Mn3As2 (C2/m): theory against experiment

### Net moment
| source | value | notes |
|---|---|---|
| PBEsol | 1.128 μB/atom | calculated |
| PBE | 1.158 μB/atom | calculated |
| LDA | 1.044 μB/atom | calculated |
| r²SCAN | 1.657 μB/atom | calculated |
| expt. | 0.198 μB/atom | in a field of 10 kOe, at a low temperature, by magnetometry, on a powder |
| expt. | 0.1938 μB | saturation moment per atom, magnetometry |